Calculations on Hg₄S₂TeSe (#6) with MACE-MPA-0 (machine-learned potential) yield a volume of 30.5 Å³/atom. Calculations on HfTiO₄ (#31) with SevenNet-0 (machine-learned potential) yield a volume of 19.1 Å³/atom. Experiment gives C (Fd-3m) a volume of 5.67 Å³/atom (diffraction). With rVV10, we obtain for C (#166) a volume of 9.1 Å³/atom. Calculations on Cu3AlIn2O6 (C2/m) with GGA-PBEsol yield a volume of 12.3 Å³/atom. Calculations on CsCl-type CsBr (#221) with GGA-PBEsol yield a volume of 38.2 Å³/atom. Calculations on Fe₂Co (#69) with EAM (force field) yield a volume of 11.5 Å³/atom. Calculations on wurtzite GeC (#186) with GFN1-xTB (tight binding) yield a volume of 12.4 Å³/atom. Calculations on MgZn4S5 (R3m) with PET-OMat-S (machine-learned potential) yield a volume of 20.8 Å³/atom. Calculations on Sr₃Zr₂Nb₂O₁₂ (#166) with GGA-PBEsol yield a volume of 13.9 Å³/atom. When KH2N (P21/m) is measured, the volume is 13.86 Å³/atom (diffraction). Calculations on monoclinic KH₂N with GGA-PBE yield a volume of 14.0 Å³/atom. With r2SCAN+D3(BJ), we obtain for WMo₃S₈ (#8) a volume of 17.9 Å³/atom. When BaN2 (C2/c) is measured, the volume is 18.37 Å³/atom (295 K, diffraction). Calculations on BaN₂ (#15) with GGA-PBEsol yield a volume of 17.7 Å³/atom. Experimentally, BiSeI (Pnma) has a volume of 32.34 Å³/atom (293 K, diffraction). With r²SCAN, we obtain for BiSeI (Pnma) a volume of 35.1 Å³/atom. With r²SCAN, we obtain for Ge₃Sn (#8) a volume of 25.7 Å³/atom. With GGA-PBEsol, we obtain for HfTa₂Si₆ (#21) a volume of 14.8 Å³/atom. With Stillinger-Weber (force field), we obtain for Cd₅S₂Se₂Te (#44) a volume of 27.6 Å³/atom. Calculations on Zn₂InGaAl₂O₈ (#12) with LDA yield a volume of 10.2 Å³/atom. With SevenNet-l3i5 (machine-learned potential), we obtain for InGaBi₂ (#137) a volume of 30.2 Å³/atom. Calculations on Ta₂WN₃ (#189) with PET-MAD-S 1.6 (machine-learned potential) yield a volume of 11.2 Å³/atom. As measured, NaFeO2 (Pna21) has a volume of 13.60 Å³/atom (diffraction). With PET-OMat-S (machine-learned potential), we obtain for alpha-NaFeO₂ (#166) (remark: not the ground state) a volume of 11.0 Å³/atom. With PET-OMat-S (machine-learned potential), we obtain for CoNiGeSi (Pmc21) a volume of 12.7 Å³/atom. Measurements on Na (P63/mmc) find a volume of 37.81 Å³/atom (5 K, diffraction). Calculations on hcp Na with PBEsol+D3(BJ) yield a volume of 33.1 Å³/atom. With r²SCAN, we obtain for ZnCd₂WN₄ (#7) a volume of 14.3 Å³/atom. As measured, Ag (P63/mmc) has a volume of 18.04 Å³/atom (diffraction). With GGA-PBEsol, we obtain for 4H-Ag (#194) a volume of 16.8 Å³/atom.